1. B6O18Sr7Zr (space group No. 148): DFT (r2SCAN) highest LO frequency of the IR-active modes 1393 cm-1
2. CsHgPrSe3 (space group No. 63), calculated at 300 K: r²SCAN+rVV10 cubic-to-harmonic force ratio in percent at classical thermal displacements 23, percentage of the inverse lifetime of heat-carrying phonons due to four-phonon collisions 16, wave-like tunneling share of κL in percent 10
3. Sr2InTaO6 (space group I4/m): DFT (r2SCAN) computed SOC-corrected minimum direct gap 4.81 eV [expt.: Sr2InTaO6 (P21/c): band gap 3.84 eV (powder, diffuse reflectance)]
4. Mn2PtS6 (space group C2/m): r²SCAN+rVV10 and HSE06 position of the strongest infrared absorption band 283 cm-1, integrated intensity of the strongest infrared absorption band 1592 km/mol, total IR intensity 3320 km/mol, highest LO frequency of the IR-active modes 377 cm-1
5. F7Rb3Si (space group No. 127): DFT (r2SCAN) (remark: has imaginary modes) softest phonon mode frequency (negative if unstable) -17 cm-1, maximum phonon frequency 787 cm-1, highest LO phonon frequency at Γ 783 cm-1
6. La2LiO6Sb (space group No. 14), conduction electrons: r²SCAN + spin-orbit coupling maximum S²σ/τ at 300 K 4.0 ×10¹⁰ W/(m K² s), maximum S²σ/τ at 600 K 8.6 ×10¹⁰ W/(m K² s), maximum S²σ/τ at 900 K 11 ×10¹⁰ W/(m K² s)
7. Ge2O7Sr2Zn melilite, conduction electrons: r²SCAN + spin-orbit coupling thermopower at 600 K for a doping level of 1e+18 cm⁻³ -466 μV/K, thermopower at 600 K for a doping level of 1e+19 cm⁻³ -272 μV/K, thermopower at 600 K for a doping level of 1e+20 cm⁻³ -106 μV/K
8. Bi7O5F11 (space group C2), at 300 K: DFT (r2SCAN) cubic-to-harmonic force ratio in percent at classical thermal displacements 17, percentage of the inverse lifetime of heat-carrying phonons due to four-phonon collisions 10, wave-like tunneling share of κL in percent 44
9. Li6TeO6 (lithium orthotellurate) (space group No. 148): DFT (r2SCAN) % change in a per 1% change in cell volume 0.28, % change in c per 1% change in cell volume 0.44
10. RuSiSm (space group No. 129): DFT (r2SCAN) Sm-projected ⟨ωph⟩ 96 cm-1, Ru-projected ⟨ωph⟩ 179 cm-1, Si-projected ⟨ωph⟩ 303 cm-1
11. RbBrF6 (rubidium hexafluorobromate) (space group No. 166), p-type conduction: HSE06 + spin-orbit coupling (remark: The holes are so heavy that they may hop rather than move in bands, which the calculation assumes) maximum S²σ/τ at 300 K 14 ×10¹⁰ W/(m K² s), maximum S²σ/τ at 600 K 16 ×10¹⁰ W/(m K² s), maximum S²σ/τ at 900 K 14 ×10¹⁰ W/(m K² s)
12. AgCoF6Rh (space group No. 149): r²SCAN+U mean Ag on-site force constant 59 N/m, mean Co on-site force constant 196 N/m, mean Rh on-site force constant 582 N/m, mean F on-site force constant 130 N/m
13. AlCrO3 (space group No. 148): r²SCAN+U nearest-neighbour Al–O distance 1.85 angstrom, nearest-neighbour Cr–O distance 1.98 angstrom
14. reidite (zirconium silicate), p-type conduction: HSE06 + spin-orbit coupling thermopower at 900 K for a doping level of 1e+18 cm⁻³ 847 μV/K, thermopower at 900 K for a doping level of 1e+19 cm⁻³ 649 μV/K, thermopower at 900 K for a doping level of 1e+20 cm⁻³ 450 μV/K, thermopower at 900 K for a doping level of 1e+21 cm⁻³ 256 μV/K
15. H2Mn3NaO12P3 (space group No. 15): r²SCAN+U and HSE06 ion-clamped dielectric constant 2.77, lattice contribution to the static dielectric constant 6.31, refractive index 1.66, refractive index anisotropy (Δn) 0.041, below-gap reflectance 0.062, electronic polarizability αe 20.3 Å³ per formula unit
16. Ni2Sc2Sn (space group No. 127): PBEsol + spin-orbit coupling temperature coefficient of resistivity at 300 K 0.36 % per K, electrical resistivity at 77 K 4.3 μΩ·cm, 300 K resistivity of a 8 nm line along the most conductive of the three axes 19 μΩ·cm, current-weighted electron mean free path at 300 K 4.8 nm, τ_Drude (300 K) 10 fs, electronic part of the thermal conductivity at 300 K derived from the electrical resistivity via the W–F law 27 W/mK